DFT results

formula	symmetry	system	experiment	theory	result
Ge₃N₈Si₃	Pm, no. 6	-3% axial strain in the [001] direction	-	PET-OMAD-S+D3(BJ) (machine-learned potential)	volume 11 Å³/atom
A15 V3Ge	Pm-3n	-4.5% biaxial strain in the (001) plane	unstrained V3Ge (Pm-3n): volume = 13.61 Å³/atom (diffraction)	PET-OMAD-S (machine-learned potential)	volume 12 Å³/atom
HfSe₄Zr	P4̄m2, no. 115	-	-	DFT (PBEsol)	density 7.016 g/cm³; mean distance to the nearest neighbour 2.661 Å; lattice constant a 4.573 Å; lattice constant c 6.627 Å; mean distance from the Se site to its 2 nearest neighbours 2.661 Å
C₂Fe₁₃Tm₃	P6/mmm, no. 191	-	-	DFT (PBE)	volume 13 Å³/atom